Computed values

## tetragonal ordered Hf0.25Zr0.75O2 (space group I-42m), +1.5% biaxial strain parallel to (100), zero out-of-plane strain
optB88-vdW results
calculated band gap: 4.14 eV

## K2NiF4-type Ca2GeO4 (space group I4/mmm), +1.5% uniaxial strain along [110]
DFT-PBEsol results
mean atomic volume: 11.7 Å³/atom
observed: unstrained Ca2GeO4 (Pnma): volume = 14.46 Å³/atom (295 K, diffraction)